Calculated properties

Task: estimate the a calculation of effective masses (r²SCAN on HSE06's structure, without spin-orbit coupling) result for ZnSiN₂ (Pmc2₁, #26).
Answer: hole effective mass in the lightest direction 0.52 m_e, highest hole effective mass in any crystal direction 14.5 m_e, energy separation to the next band at the valence band maximum 0.24 eV, minimum vertical separation between the two lowest conduction bands near the CBM (r2SCAN) 1.98 eV and minimum VB1–VB2 splitting over states near the VBM 0.07 eV

Task: estimate the r2SCAN meta-GGA result for β-MgH₂ (Pa3̄, #205).
Answer: volume 9.1 Å³/atom
Experimentally, MgH2 (P42/mnm) has a volume of 10.27 Å³/atom (diffraction).

Q: What does DFT (PBE) give for Ga₂LiSbO₆ (R3, #146)?
A: The highest hole effective mass in any crystal direction is 3.23 m_e, the hole density-of-states effective mass is 9.62 m_e, the energy separation to the next band at the valence band maximum is 0.15 eV and the minimum VB1–VB2 splitting over states near the VBM is 0.02 eV.

Q: What does r2SCAN meta-GGA give for AgPdNa (Imma, #74)?
A: The magnetic moment is 0.00 Bohr magnetons per atom.

Q: What does r²SCAN+rVV10 give for ZnBN (R3̄m, #166)?
A: The ρ is 4.22 g/cm3, the decomposition energy ΔEd (compound minus competing phases) is 55 meV/atom, the energy of cohesion is 5.14 eV/atom and the electronic density of states at the Fermi level N(EF) is 0.08 per eV per atom.

Q: What does r²SCAN+rVV10, averaged at 300 K give for Sr₃H₄S₅ (P3̄m1, #164)?
A: The avg. mh* is 1.56 m_e.

Q: What does r2SCAN meta-GGA give for ReScRb₂O₆ (Fm3̄m, #225)?
A: The total (electronic + ionic) dielectric constant is 79.7.

Task: estimate the r²SCAN+rVV10 result for K4BaP2Se (I4/mcm) (remark: or more).
Answer: highest hole effective mass in any crystal direction 50 m_e

Q: What does HSE06 with spin-orbit coupling give for GeMo₂Te₅ (P3m1, #156)?
A: The computed band gap Eg is 0.00 eV.

Task: estimate the r²SCAN+rVV10 result for CsGeBr₃ (Pmc2₁, #26).
Answer: volume 34.6 Å³/atom

Task: estimate the HSE06 hybrid DFT result for Ba2YTiO5(OH) (Cm).
Answer: computed minimum direct band gap 4.48 eV

Task: estimate the G0W0@r²SCAN result for HgZn2F6 (P-31m) (start: r²SCAN).
Answer: minimum direct band gap Eg (G0W0 on r2SCAN) 5.66 eV and r2SCAN-based G0W0 direct–fundamental gap difference 0.23 eV